Computed values

monoclinic ordered Sb$_{2}$Se$_{2}$Te$_{0.5}$S$_{0.5}$ (No. 12) by BEEF-vdW => volume 30 Å3/atom
tetragonal LuScNiGa intermetallic (No. 139) by DFT-r2SCAN => volume 18 Å3/atom
orthorhombic zinc tin oxide (Zn$_{2}$SnO$_{4}$) (No. 65) by DFT-HSE06 => volume 12 Å3/atom
orthorhombic Mg$_{3}$STe$_{2}$ (No. 44) by DFT-r2SCAN => volume 30 Å3/atom
monoclinic strontium uranium copper sulfide (Sr$_{2}$UCu$_{2}$S$_{5}$) (No. 12) by DFT-PBEsol => volume 21 Å3/atom
orthorhombic Y$_{2}$ZrCo$_{2}$ intermetallic (No. 71) by DFT-r2SCAN => volume 20 Å3/atom
tetragonal PdPt$_{3}$Au$_{2}$Zn$_{2}$ intermetallic (No. 107) by PET-OMat-S (machine-learned potential) => volume 16 Å3/atom
monoclinic AlGa$_{5}$P$_{2}$As$_{4}$ (No. 12) by DFT-r2SCAN => volume 18 Å3/atom
Heusler TiRu$_{2}$Sn by PET-MAD-S 1.6 (machine-learned potential) => volume 15 Å3/atom
monoclinic sodium plutonium chloride (Na$_{2}$PuCl$_{6}$) (No. 12) by DFT-PBEsol => volume 28 Å3/atom
orthorhombic ordered CuIn$_{0.5}$Al$_{0.5}$Se$_{2}$ (No. 42) by DFT-r2SCAN => volume 23 Å3/atom
NbMo2Se6 (Cm) by rVV10 => volume 22 Å3/atom
orthorhombic MnCo intermetallic (No. 51) by DFT-r2SCAN => volume 10 Å3/atom
orthorhombic CaGa$_{4}$ intermetallic (No. 69) by DFT-r2SCAN => volume 20 Å3/atom
ZnCP2 (I-42d) by PET-OMAD-S (machine-learned potential) => volume 23 Å3/atom
rhombohedral La$_{4}$Ga$_{2}$Al intermetallic (No. 166) by DFT-PBEsol => volume 28 Å3/atom
triclinic MnFeCo$_{3}$Ni$_{2}$Pd (No. 2) by DFT-PBEsol => volume 11 Å3/atom
monoclinic strontium vanadium oxide (SrV$_{2}$O$_{6}$) (No. 12) by SevenNet-l3i5 (machine-learned potential) => volume 14 Å3/atom [experiment: SrV2O6 (Pnma): volume 12.49 Å³/atom (diffraction)]
monoclinic scandium gallium aluminum nitride (Sc$_{2}$Ga$_{3}$AlN$_{6}$) (No. 12) by DFT-HSE06 => volume 10 Å3/atom
monoclinic In$_{2}$AlBSb$_{4}$ (No. 8) by PET-OMAD-S (machine-learned potential) => volume 28 Å3/atom
tetragonal Mg$_{7}$PbS$_{4}$Se$_{2}$Te$_{2}$ (No. 107) by PET-OMat-S (machine-learned potential) => volume 22 Å3/atom
hexagonal scandium copper zinc silicide (Sc$_{3}$CuZn$_{3}$Si$_{2}$) (No. 189) by DFT-PBEsol => volume 16 Å3/atom
cubic AgBC$_{4}$N$_{4}$ (No. 215) by SCAN+rVV10 => volume 18 Å3/atom
MnGe4Se5 (I4) by DFT-PBEsol => volume 21 Å3/atom
tetragonal KBH$_{4}$ by DFT (LDA) => volume 11 Å3/atom [experiment: volume 12.01 Å³/atom (diffraction)]
orthorhombic rubidium palladium sulfide (Rb$_{2}$Pd$_{3}$S$_{4}$) (No. 70) by DFT-r2SCAN => volume 25 Å3/atom
tetragonal RuNi$_{2}$Ga$_{3}$ intermetallic (No. 123) by DFT-PBEsol => volume 12 Å3/atom
orthorhombic zirconium molybdenum nitride (Zr$_{3}$MoN$_{6}$) (No. 36) by PET-OMat-S (machine-learned potential) => volume 13 Å3/atom
tetragonal Cs$_{2}$InCrI$_{5}$Cl (No. 107) by DFT-HSE06 (remark: not the ground state) => volume 42 Å3/atom
cubic TiTaMoRh intermetallic (No. 216) by DFT-PBEsol => volume 15 Å3/atom
rhombohedral titanium silver sulfide (Ti$_{3}$AgS$_{6}$) (No. 148) by r²SCAN+D3(BJ)-ATM => volume 19 Å3/atom
ErPtSb (F-43m) by PBEsol+U => volume 23 Å3/atom